formula, space group, system, experiment, method, remark, result
zirconium arsenide Zr2As, "I4/mmm, No. 139", P = 8 GPa, -, r²SCAN, -, a-axis lattice constant 3.869 Å; unit-cell parameter c 14.96 Å; density 7.635 g/cc; avg. NN distance rNN 2.730 Å; shortest As nearest-neighbour distance 2.727 Å; first-shell As bond distance (max.) 2.834 Å
TiGeO4, "I-4m2, No. 119", -1.2% (110) biaxial strain, -, r²SCAN, -, a-axis lattice constant 3.703 Å; unit-cell parameter c 9.496 Å; density 4.708 g/cc; avg. NN distance rNN 1.886 Å; shortest Ti nearest-neighbour distance 1.918 Å; first-shell Ti bond distance (max.) 1.997 Å
calcium magnesium nitride CaMg2N2, "P-3m1, No. 164", under uniaxial strain of -1.5% in the [0001] direction, "unstrained CaMg2N2 (P-3m1): a = 3.54, c = 6.091 Å", r²SCAN, -, a-axis lattice constant 3.541 Å; unit-cell parameter c 5.967 Å; density 2.992 g/cc; avg. NN distance rNN 2.213 Å; shortest N nearest-neighbour distance 2.118 Å; first-shell N bond distance (max.) 2.221 Å
Mn-Pt compound MnPt, "P4/mmm, No. 123", -, "a = 2.83, c = 3.66 Å (diffraction)", r²SCAN, -, a-axis lattice constant 2.840 Å; unit-cell parameter c 3.661 Å; density 14.06 g/cc; avg. NN distance rNN 2.717 Å
Al3AsSb2, "Imm2, No. 44", P = 3 GPa, -, r²SCAN, -, a-axis lattice constant 4.191 Å; lattice parameter b 12.57 Å; unit-cell parameter c 5.917 Å; density 4.253 g/cc; avg. NN distance rNN 2.501 Å; shortest As nearest-neighbour distance 2.433 Å
Al2PSb, "Pmc21, No. 26", -, -, r²SCAN, -, a-axis lattice constant 4.100 Å; lattice parameter b 7.117 Å; unit-cell parameter c 6.754 Å; density 3.483 g/cc; avg. NN distance rNN 2.453 Å
strontium mercury silicide SrHgSi, "P63/mmc, No. 194", under uniaxial strain of +2.4% in the [0001] direction, -, r²SCAN, "doubtful: the k-mesh, or the interpolation on it, may be too coarse", a-axis lattice constant 4.475 Å; shortest Hg nearest-neighbour distance 2.584 Å; first-shell Hg bond distance (max.) 2.584 Å; mean lateral strain ε_lat -0.317 %
Ca-La-Zn compound CaLa2Zn, "P4/mmm, No. 123", -, -, PBEsol, -, a-axis lattice constant 3.811 Å; unit-cell parameter c 8.649 Å; density 5.068 g/cc; avg. NN distance rNN 3.318 Å
Mg-Pt-Ni-Zn compound MgPtNiZn, "I-4m2, No. 119", -, -, r²SCAN, -, a-axis lattice constant 3.989 Å; unit-cell parameter c 6.878 Å; density 10.42 g/cc; avg. NN distance rNN 2.633 Å
trirutile-type MgTa2O6, -, under uniaxial strain of +0.8% in the [110] direction, "unstrained MgTa2O6 (trirutile, P42/mnm): a = 4.719, c = 9.2 Å", HSE06, -, a-axis lattice constant 4.743 Å; unit-cell parameter c 9.163 Å; density 7.770 g/cc; avg. NN distance rNN 1.987 Å; shortest Mg nearest-neighbour distance 2.083 Å; first-shell Mg bond distance (max.) 2.120 Å
rubidium scandium oxide RbScO2, "P63/mmc, No. 194", -, "a = 3.251, c = 12.786 Å (diffraction)", r²SCAN, -, a-axis lattice constant 3.259 Å; unit-cell parameter c 12.80 Å; density 4.578 g/cc; avg. NN distance rNN 2.336 Å
S, "P3221, No. 154", -, "S (S8 molecular solid, Fddd): density 2.07 g/cm³ (298 K)", HSE06+D3, -, a-axis lattice constant 8.031 Å; unit-cell parameter c 4.327 Å; density 1.983 g/cc; avg. NN distance rNN 2.041 Å